DFT results

[r2SCAN+rVV10] PbSb2O6 (P-31m, no. 162): crystal density = 6.95 g/cm3, energy above the convex hull of competing phases = -64 meV atom⁻¹, cohesive energy per atom = 4.47 eV atom⁻¹
[an independent-particle absorption spectrum (r2SCAN, shifted to HSE06's gap)] Hg2Mo2O7 (P-1): optical birefringence at 589 nm = 0.359, n(589 nm) = 2.31, calculated energy of the absorption threshold above the fundamental gap = 0.21 eV
[HSE06, on the structure from r2SCAN+rVV10, of the electrons alone, at long wavelengths] LiVO3 (C2/m): refractive index n (HSE06) = 1.991, Δn (HSE06) = 0.362
[DFT-LDA] NbMoSeS2 (P21/m), compare: mixture: volume in the local-density approximation = 17.21 Å^3/atom, E_form calculated within the LDA = -0.982 eV atom⁻¹
[an independent-particle absorption spectrum (r2SCAN+rVV10, shifted to HSE06's gap)] Ba3GeS5 (Pnma): optical birefringence at 589 nm = 0.049, n(589 nm) = 2.33, calculated energy of the absorption threshold above the fundamental gap = 0.17 eV
[HSE06 hybrid DFT] spinel Y2CdSe4 (Fd-3m, no. 227): calculated VBM–CBM gap = 1.48 eV
[DFT-LDA] NaYRuH6 (F-43m): crystal density = 4.49 g/cm3
[r2SCAN meta-GGA] Ca2WO5 (P2_1/c, no. 14): static dielectric constant ε0 = 23.4
[HSE06 with spin-orbit coupling] Sr4PtSe3 (Pm-3m, no. 221): calculated VBM–CBM gap = 2.92 eV
[r2SCAN+rVV10] NaPb2SbS4 (C2, no. 5): crystal density = 5.77 g/cm3, energy above the convex hull of competing phases = 30 meV atom⁻¹, cohesive energy per atom = 3.52 eV atom⁻¹
[r2SCAN meta-GGA] VFeP (F-43m, no. 216): total magnetic moment per atom = 0.00 μ_B/atom
[r2SCAN+rVV10] Te7O12F4 (P1): total magnetic moment per atom = 0.00 μ_B/atom
[r2SCAN+D4] ScAl2Se3Br2 (P-3m1, no. 164): total magnetic moment per atom = 0.00 μ_B/atom
[r2SCAN meta-GGA] Fe2PtGe (F-43m, no. 216): largest atom-resolved magnetic moment = 3.07 μ_B, volume magnetization μ0M = 1.24 T, magnitude of the spin polarisation P at the Fermi energy = 9 %, energetic preference for ferromagnetism over the lowest-lying alternative ordering = 82 meV per magnetic atom
[r2SCAN meta-GGA] Mg2Hg (Pnma, no. 62): flat-surface absorptance averaged over the solar spectrum = 21 %, LSPR quality factor −ε′/ε″ (λ = 633 nm) = 0.92, reflectance (633 nm) = 77 %, light transmittance τv of a layer of thickness 10 nm under daylight illumination = 16 %
[HSE06 hybrid DFT] CsSn2Br5 (I4/mcm): calculated VBM–CBM gap = 3.09 eV; vs experiment: optical gap 3.3 eV (powder, diffuse reflectance)
[r2SCAN meta-GGA] Sr2AlVO6 (Fm-3m, no. 225): mean atomic volume = 10.9 Å^3/atom
[isotropic Eliashberg theory in PBEsol] AgAu3Bi2 (R-3m, no. 166): isotropic Migdal–Eliashberg critical temperature = 0.4 K
[r2SCAN+rVV10] NiO2 (Pnnm): E_form = -0.86 eV atom⁻¹
[r2SCAN+rVV10 with independent particles and r2SCAN+rVV10's gap, where absorption reaches 1 per μm] LiGeSbTe3 (Cc, no. 9), gap: own, wavelength: 589, thickness: 500: E(α = 1 μm⁻¹) = 0.56 eV
[r2SCAN meta-GGA] Ca4MgSi2N6 (C2/m, no. 12): high-frequency dielectric constant ε∞ = 4.69, lowest zone-centre optical mode frequency = 91 cm^-1, top of the phonon spectrum at Γ with the LO–TO correction applied = 958 cm^-1, average frequency of the IR-active modes = 120 cm^-1
[r2SCAN+rVV10] BiMgO(BO3) (Pbcn): crystal density = 5.82 g/cm3, energy above the convex hull of competing phases = 21 meV atom⁻¹, cohesive energy per atom = 5.47 eV atom⁻¹
[r2SCAN+rVV10] ordered K0.5Li0.5BeF3 (I4, no. 79): static dielectric constant ε0 = 4.0
[r2SCAN meta-GGA] RhHgCd (Pmmm, no. 47): crystal density = 11.00 g/cm3, energy above the convex hull of competing phases = -7 meV atom⁻¹, cohesive energy per atom = 2.46 eV atom⁻¹, density of states at the Fermi level = 0.30 per eV per atom